First-principles data

At the hybrid DFT (HSE06) level, the (100) surface of BaZnO2 [Pnma] (11.9 Å film) shows a computed direct gap Eg,dir of 2.463 eV.
According to DFT (r2SCAN), the point defect Te_Se (site 2 of 2) in Cd3SSe2 [P31m] (1 in 12) has a lattice parameter a of 7.445 angstrom, a cell length c of 7.009 angstrom, a doped-site bond distance d_avg, averaged over the 4 nearest neighbours of 2.809 angstrom and a lattice volume change on a per-atom basis of 1.115 %.
According to r2SCAN+D3(BJ), the (11-20) facet of Rb2RhF6 [P-3m1] (5.9 Å film) has an ionization energy of 6.01 eV.
At the DFT (r2SCAN) level, Sc3Pd2In3 [P-62m] shows a density of states N(E) averaged over approximately EF ± 0.4 eV of 0.549 states/eV per atom.
According to DFT (r2SCAN), the point defect Au_Ag (q = 0) (site 3 of 3) in Au4Ag3Bi [Pmma] (32-atom cell, from the pure elements) (remark: doubtful: the cell, or its vacuum, may be too small for this result) has a formation energy E_f of -0.02 eV.
According to DFT (PBEsol), the (10-11) facet of LaYO3 [R-3] (9.8 Å film) has a specific surface energy of 1.27 J/m^2.
At the DFT (PBEsol) level, the (100) facet of Mg4RhCu [I422] (12.6 Å film) shows a work function of 3.48 eV.
At the DFT (PBEsol) level, Y2C [P-3m1] shows an average volume per atom of 22.5 Å³ per atom. Experimentally, Y2C (R-3m) has a volume of 22.71 Å³/atom (diffraction).
According to DFT (LDA), LiOsF6 [R-3] has a maximum atom-resolved spin moment of 2.030 μB.
According to hybrid DFT (HSE06), the (10-10) facet of SrRh2 [P63/mmc] (9.3 Å film) has a computed band gap of 0.00 eV. Measurements on bulk SrRh2 (Fd-3m) find a band gap of 0 eV (a metal, no gap).
At the r2SCAN+rVV10 level, Sc3Ag2Ga4 [C2/m] shows a computed band gap of 0.00 eV.
At the DFT (r2SCAN) level, the (010) facet of BiAs3Se6 [P21/m] (7.7 Å film) shows an ionization energy of 5.44 eV.
At the DFT (r2SCAN) level, the (11-20) facet of Pt2NiGe4 [R-3m] (9.8 Å film) shows a density of states N(E) averaged over approximately EF ± 0.2 eV of 0.441 states/eV per atom.
At the hybrid DFT (HSE06) level, Al3P2Sb [P-4m2] shows a computed largest Eg near the Fermi energy of 1.250 eV and a computed energy gap between occupied and unoccupied states of 1.250 eV.
According to DFT (r2SCAN), the (101) surface of Pt4Ag [I4/m] (9.9 Å film) has a specific surface energy of 1.99 J/m^2.
At the DFT (r2SCAN) level, Be2Si2AsP3 [Pm] (remark: doubtful: the gap is so narrow that the bands may be inverted) shows a directional harmonic mean hole mass ⟨1/mh*⟩⁻¹ of 0.418 m_e.